How well do first-principles methods describe EuAsO4 (I41/amd)?

Volume. Calculations give 14.32 Å³/atom with DFT (PBE), 13.76 Å³/atom with r2SCAN meta-GGA, 13.61 Å³/atom with r²SCAN+rVV10 and 13.43 Å³/atom with HSE06+D3. In the lab it is 13.62 Å³/atom (295 K, diffraction).